First-principles data

Within r²SCAN+SOC, Mo4Ta3 [I4/mmm] is found to have a DOS within ~0.2 eV of E_F of 0.532 states/eV per atom. Within DFT-PBEsol, BiHfMg2O6 [R3] is found to have an atomic volume of 12 Å³ per atom. PbGa2Y3Ge [Cm] was studied in DFT (LDA) (remark: doubtful: it includes the strain energy of another functional's geometry), where its E_f equals -0.7 eV/atom. YbH4P2 [I4_1/amd] was studied in DFT-HSE06, where its m_e* equals 0.49 mₑ. Ba2Ag4InSn3 [P-4m2] was studied in PET-OMAD-S (machine-learned potential), where its atomic volume equals 26 Å³ per atom. Within rev-vdW-DF2, Ga2Se2S [R3m] is found to have a ρ of 4.895 g/cm3, a ⟨d_NN⟩ of 2.418 Å, a cell length a of 3.745 Å, a lattice parameter c of 27.59 Å and a mean bond length between the Ga site and its 6 nearest neighbours of 2.716 Å. Within PET-OMat-S (machine-learned potential), Mg2Pt9Ru [P4/mmm] (remark: without LO-TO splitting) is found to have an ω_max(Γ) of 280 cm^-1. Hf10In6N [P-31m] was studied in PET-OMat-S (machine-learned potential), where its arithmetic mean of the Voigt and Reuss shear moduli equals 37.71 GPa, its modulus of elasticity (Hill average) equals 100.6 GPa, its stiffness matrix element C11 equals 162.5 GPa, its stiffness matrix element C12 equals 82.71 GPa, its stiffness matrix element C13 equals 74.07 GPa and its stiffness matrix element C33 equals 128.9 GPa. Within DFT-PBEsol, In2Zr6N [P4/mmm] is found to have an E_f of -0.7 eV/atom. C6H6O4 [P2_1] was studied in r²SCAN+D3(BJ) (remark: doubtful: the cell isn't fully relaxed), where its atomic volume equals 9 Å³ per atom. When C6H6O4 (P21) is measured, the volume is 9.73 Å³/atom (173 K, diffraction). Ag2TeI6 [R-3] was studied in HSE12s (remark: doubtful), where its reciprocal of the direction-averaged inverse hole effective mass equals 1.276 mₑ. CdPb3S4 [Amm2] was studied in SevenNet-0 (machine-learned potential) (remark: doubtful: it includes the strain energy of another functional's geometry), where its E_f equals -0.5 eV/atom.